La3FeSb in P4mm, tetragonal; r²SCAN-L; average volume per atom: 28.9 Å^3/atom
BeZn2STe2 in P63mc, hexagonal; r²SCAN; average volume per atom: 23.5 Å^3/atom
Pt2Cu2Al in I4/mmm, tetragonal; HSE; average volume per atom: 13.5 Å^3/atom
NiZnF4 in I-4, tetragonal; GGA-PBEsol; average volume per atom: 17.3 Å^3/atom
ordered Ge0.625Si0.375 in Cm, monoclinic, -1% biaxial strain parallel to (010); GFN1-xTB (tight binding); average volume per atom: 23.1 Å^3/atom
Cr2Co in Fd-3m, cubic, -0.5% biaxial strain parallel to (111); r²SCAN+rVV10; average volume per atom: 11.1 Å^3/atom
TaW2Ru in F-43m, cubic; r²SCAN; average volume per atom: 15.8 Å^3/atom
sodium manganese dioxide in P2/c, monoclinic; GGA-PBEsol; average volume per atom: 10.6 Å^3/atom; vs experimental value: NaMnO2 (C2/m): volume = 10.70 Å³/atom (diffraction)
MgLa2Al in Fm-3m; GGA-PBEsol; average volume per atom: 27.8 Å^3/atom
Hf2PdAl3 in R-3m, rhombohedral; r²SCAN; average volume per atom: 16.9 Å^3/atom
RhAuSn2 in P-3m1, trigonal; MACE-MPA-0 (machine-learned potential); average volume per atom: 21.3 Å^3/atom
Ta2WSiC4 in P3m1, trigonal, +1.6% biaxial strain parallel to (0001); HSEsol; average volume per atom: 12.8 Å^3/atom
Cs2BiOF5 in I4mm, tetragonal; GGA-PBEsol; average volume per atom: 22.5 Å^3/atom
NbCr2C2 in R-3m, rhombohedral, -0.75% [1-100] uniaxial strain; SevenNet-l3i5 (machine-learned potential); average volume per atom: 10.5 Å^3/atom
CdZn3Te4 in Pmm2; Stillinger-Weber (force field); average volume per atom: 29.7 Å^3/atom
V2Co3Ni in Cmmm, at 2.5 GPa; WC; average volume per atom: 10.8 Å^3/atom
CuAl in Pm-3m, +0.8% biaxial strain in the (001) plane; DFT-LDA (remark: doubtful: the k-mesh, or the interpolation on it, may be too coarse); average volume per atom: 12.4 Å^3/atom; vs experimental value: unstrained CuAl (C2/m): volume = 14.03 Å³/atom (diffraction)
Sr2AlNbO6 in Fm-3m, +1.5% uniaxial strain along [111]; r²SCAN+D3(BJ)+SOC; average volume per atom: 11.8 Å^3/atom
Pd3Al in P4/mbm; r²SCAN; average volume per atom: 14.6 Å^3/atom
Ag4Zn2Si2Se3S5 in P1, triclinic, +4.5% [100] uniaxial strain; r²SCAN; average volume per atom: 22.4 Å^3/atom
Ti3Se in Cmcm, orthorhombic; r²SCAN; average volume per atom: 16.3 Å^3/atom
niobium dioxide in Pa-3, cubic; rVV10; average volume per atom: 11.1 Å^3/atom; vs experimental value: NbO2 (I41/a): volume = 11.68 Å³/atom (diffraction)
In6NP4As in P3m1, trigonal; r²SCAN50; average volume per atom: 23.5 Å^3/atom
Ta2NbC2Si in I4mm, tetragonal; HSE; average volume per atom: 13.9 Å^3/atom
Li3Sb in Fm-3m; PET-MAD-S 1.6+D3(BJ) (machine-learned potential); average volume per atom: 16.7 Å^3/atom; vs experimental value: volume = 17.64 Å³/atom (diffraction)
NiAs-type MgTe in P63/mmc; DFT-LDA; average volume per atom: 25.6 Å^3/atom; vs experimental value: MgTe (P63mc): volume = 33.00 Å³/atom (diffraction)
InScGaY2N5 in Cm; r²SCAN+D3(BJ); average volume per atom: 15.3 Å^3/atom
SrHfSb in I4/mmm, tetragonal; MACE-MPA-0 (machine-learned potential); average volume per atom: 29.1 Å^3/atom
PtPdCo3Ni in R3m; r²SCAN; average volume per atom: 12.4 Å^3/atom
Mg3Sc4Rh in P4/mmm, tetragonal; GGA-PBEsol; average volume per atom: 21.1 Å^3/atom
SnCdSeTe in Pmc21; SCAN+rVV10; average volume per atom: 27.9 Å^3/atom
L12 Pt3Ag, +0.8% [001] uniaxial strain; LAK; average volume per atom: 16.7 Å^3/atom; vs experimental value: unstrained Pt3Ag (Pm-3m): volume = 14.83 Å³/atom (diffraction)